Task: estimate the DFT-HSE06 result for ZnGd3O [R-3m] (on the lattice of MgGd3O).
Answer: mean density of states in a window of roughly ±0.4 eV centred on EF 0.555 states/eV per atom and highest spin magnetic moment among all atomic sites 7.118 μ_B

Q: What does PET-OMat-S (machine-learned potential) give for LuNiC2 [P4/nmm] (on the lattice of ScNiC2)?
A: The G_Hill is 116.8 GPa, the Hill Young's modulus EH is 302.8 GPa, the C11 is 373.9 GPa, the C12 is 205.6 GPa, the C13 is 149.2 GPa and the C33 is 471.2 GPa.

Q: What does DFT-HSE06 give for Cu2CdSiTe4 [Aem2]?
A: The volume is 28.4 Å^3/atom.

Task: estimate the DFT-PBEsol result for orthorhombic Cu2CdSiS4 [Aem2].
Answer: mean density of states in a window of roughly ±0.4 eV centred on EF 0.218 states/eV per atom and relative energy E_rel (reference: I-42m ordering) 120.8 meV atom⁻¹

Q: What does DFT-r2SCAN give for rhombohedral Ba2Pt [R-3m]?
A: The heat of formation is -0.73 eV/atom.

Task: estimate the PBEsol+DMFT result for tetragonal Ti3Cu5 [P4/mmm].
Answer: maximum long-time d-shell magnetic moment in the paramagnetic phase 0.388 μ_B, max. d-shell μ_inst 1.700 μ_B and quasiparticle mass enhancement factor m*/mb 1.392

Task: estimate the DFT-PBEsol result for Co4N [Pm-3m].
Answer: mean density of states in a window of roughly ±0.2 eV centred on EF 1.329 states/eV per atom, spin polarization near the Fermi level -79.61 % and highest spin magnetic moment among all atomic sites 1.914 μ_B
As measured, Co4N (Pm-3m) has an ordered moment of 1.75 μB (film, for Co, 17 K, polarised neutron reflectivity at 0.5 T).

Q: What does r²SCAN+SOC give for CoNi2Ga [P4/mmm] (-3% biaxial strain in the (001) plane)?
A: The mean density of states in a window of roughly ±0.2 eV centred on EF is 0.549 states/eV per atom, the highest spin magnetic moment among all atomic sites is 1.728 μ_B and the maximum absolute local orbital moment is 0.075 μ_B.

Q: What does DFT-r2SCAN give for rhombohedral Sc4In4Te7Se [R3m]?
A: The calculated Eg is 0.00 eV.

Task: estimate the optB88-vdW result for rhombohedral TlSiP [R3m].
Answer: B0 54 GPa

Task: estimate the TM result for orthorhombic PbCd4Se5 [Imm2] (-4.5% strain applied along the [001] axis).
Answer: electron band mass 0.61 m0

Q: What does DFT-PBEsol give for orthorhombic NiGaSe2 [Amm2]?
A: The volume is 20.6 Å^3/atom.

Task: estimate the TM result for hexagonal TiNi3Ge2 [P6_3/mmc] (under uniaxial strain of -2.4% in the [0001] direction, other dimensions fixed).
Answer: mean density of states in a window of roughly ±0.4 eV centred on EF 0.681 states/eV per atom

Task: estimate the DFT-HSE06 result for trigonal Ti3Mo3CN2 [P31m] (remark: doubtful: it includes the strain energy of another functional's geometry).
Answer: heat of formation -0.80 eV/atom

Task: estimate the DFT-r2SCAN result for rhombohedral Al3B4N6As [R3m] (biaxial ε∥ = +0.8%, (0001) plane).
Answer: volume 9.1 Å^3/atom

Q: What does DFT-HSE06 give for orthorhombic BeHg3STe3 [Amm2]?
A: The volume is 29.4 Å^3/atom.